{"compound": "BaCuNiP2", "space_group": "I-4m2", "method": "DFT-PBE", "density of states within about 0.2 eV of the Fermi level [states/eV per atom]": 0.616}
{"compound": "TiMoN", "space_group": "I-4m2", "system": "ε_biax = -0.8% in the (001) plane", "method": "DFT-PBE", "volume [Å³ per atom]": 12.0}
{"compound": "La4CuGaO8", "space_group": "C2/m", "method": "DFT-PBE", "remark": "doubtful: it includes the strain energy of another functional's geometry", "formation energy [eV per atom]": -2.74}
{"compound": "Si3Ge5", "space_group": "Pmm2", "system": "ε_biax = -0.75% in the (100) plane", "method": "Tersoff (force field)", "lowest optical phonon at the zone centre (negative if imaginary) [cm⁻¹]": 116.0}
{"compound": "VSnAs2Cl2", "space_group": "P2/m", "method": "rVV10", "lattice constant a [Å]": 5.617, "lattice constant b [Å]": 3.308, "lattice constant c [Å]": 7.816, "density [g/cm³]": 4.740, "mean distance to the nearest neighbour [Å]": 2.484, "β of the conventional cell [°]": 109.6}
{"compound": "Mn3TeO6", "space_group": "R3", "method": "DFT-PBE", "magnetic moment [μB per atom]": 0.50}
{"compound": "Zn2SSe", "space_group": "P3m1", "system": "-3% biaxial strain in the (0001) plane", "method": "DFT-PBEsol", "strain normal to the (0001) plane [%]": 1.978}
{"compound": "TiW", "space_group": "Cmmm", "system": "+3.6% uniaxial strain along [001]", "method": "DFT-PBE", "density of states within about 0.2 eV of the Fermi level [states/eV per atom]": 1.492, "mean Fermi velocity [10⁵ m/s]": 3.774, "energy relative to the unstrained cell [meV/atom]": 12.04, "uniaxial stress, positive in tension [GPa]": 6.926}
{"compound": "TaIrO4", "space_group": "P2_1/c", "method": "MACE-MPA-0 (machine-learned potential)", "volume [Å³ per atom]": 10.6}
{"compound": "Sr2ScTaO6", "space_group": "P4/mmm", "method": "DFT-PBEsol", "remark": "doubtful", "electron effective mass [electron masses]": 0.42}
{"compound": "cubic K2ReBr6", "method": "DFT (r2SCAN)", "remark": "not the ground state", "magnetic moment [μB per atom]": 0.33}
{"compound": "MoSeS", "space_group": "P-3m1", "system": "+3.6% (0001) biaxial strain, out-of-plane dimension fixed", "method": "hybrid DFT (HSE06)", "theoretical smallest direct gap [eV]": 1.790}
{"compound": "gamma-Co2SiO4", "method": "PET-OMat-S (machine-learned potential)", "volume [Å³ per atom]": 9.8, "experiment": "Co2SiO4 (Pnma): volume = 10.56 Å³/atom (diffraction)"}
{"compound": "ThCu2", "space_group": "P6/mmm", "method": "DFT-PBEsol", "density of states within about 0.2 eV of the Fermi level [states/eV per atom]": 0.687, "mean Fermi velocity [10⁵ m/s]": 4.116}
{"compound": "Sn4C3Ge", "space_group": "P3m1", "system": "ε_biax = -1.5% in the (11-20) plane", "method": "DFT-PBEsol", "volume [Å³ per atom]": 18.2}
{"compound": "Li5PS4Cl2", "space_group": "Amm2", "system": "uniaxially strained by -1.5% along [010]", "method": "DFT-PBE", "hole mass (harmonic mean over directions) [m_e]": 1.364, "energy relative to the unstrained cell [meV/atom]": 0.551, "uniaxial stress, positive in tension [GPa]": -0.618}
{"compound": "CdTiO3", "space_group": "R3c", "method": "DFT-PBE", "theoretical band gap [eV]": 2.48, "experiment": "CdTiO3 (Pnma): band gap = 2.8 eV (powder, diffuse reflectance)"}
{"compound": "Tl3SbS3", "space_group": "R3m", "method": "DFT-PBEsol", "hole mass (harmonic mean over directions) [m_e]": 0.336, "experiment": "hole mass = 0.88 m_e (heavy holes, 10 K, from exciton line shapes in wavelength-modulated reflection)"}
{"compound": "spinel MgCo2O4", "system": "I41/amd before relaxation", "method": "DFT-PBE", "bulk modulus [GPa]": 192}
{"compound": "Y2NAs", "space_group": "P3m1", "method": "DFT (LDA)", "volume [Å³ per atom]": 23.4}
{"compound": "BaFCl", "space_group": "P4/nmm", "method": "AM05", "hole mass (harmonic mean over directions) [m_e]": 1.562}
{"compound": "Ta2NbP3", "space_group": "P-62m", "system": "under 4 GPa pressure", "method": "DFT-PBE", "density of states at the Fermi level [states/eV per atom]": 0.369}
{"compound": "YVCu2Si4", "space_group": "P4mm", "method": "optB88-vdW", "density of states within about 0.2 eV of the Fermi level [states/eV per atom]": 0.396}
{"compound": "TaVS5", "space_group": "C2/m", "method": "PET-MAD-S 1.6 (machine-learned potential)", "volume [Å³ per atom]": 27.7}
{"compound": "Gd2GeSi", "space_group": "Amm2", "system": "ε_biax = +1.6% in the (001) plane", "method": "DFT-PBEsol", "lattice constant a [Å]": 3.945, "lattice constant b [Å]": 4.339, "lattice constant c [Å]": 10.57, "density [g/cm³]": 7.618, "mean distance to the nearest neighbour [Å]": 2.781, "shortest distance from Si to its first shell of neighbours [Å]": 2.584}
{"compound": "WMo3N4", "space_group": "Imm2", "system": "uniaxially strained by -1.2% along [001]", "method": "DFT (LDA)", "lattice constant a [Å]": 2.844, "lattice constant b [Å]": 11.33, "lattice constant c [Å]": 4.852, "density [g/cm³]": 11.21, "mean distance to the nearest neighbour [Å]": 2.143, "shortest distance from Mo to its first shell of neighbours [Å]": 2.143}
{"compound": "CdZnTe2", "space_group": "P3m1", "method": "PBEsol0", "theoretical smallest direct gap [eV]": 2.039}
{"compound": "CoNiSi2", "space_group": "Pmn2_1", "system": "ε_biax = +3% in the (100) plane", "method": "rev-vdW-DF2", "density of states within about 0.2 eV of the Fermi level [states/eV per atom]": 0.382}
{"compound": "FePdB2", "space_group": "Amm2", "system": "+2.4% biaxial strain in the (001) plane", "method": "DFT-PBE", "lattice constant a [Å]": 3.132, "lattice constant b [Å]": 3.161, "lattice constant c [Å]": 7.670, "density [g/cm³]": 8.043, "mean distance to the nearest neighbour [Å]": 2.007, "shortest distance from Fe to its first shell of neighbours [Å]": 2.182}
{"compound": "Bi2Te3", "system": "freestanding sheet", "method": "PBE+D4", "ionization energy [eV]": 5.37}
{"compound": "Mg4SeTe3", "space_group": "P-4m2", "system": "ε_biax = +1.5% in the (100) plane", "method": "HSE06@PBE", "theoretical band gap [eV]": 2.82}
{"compound": "NbMn10Bi5", "space_group": "I422", "method": "DFT-PBE", "formation energy [eV per atom]": 0.48}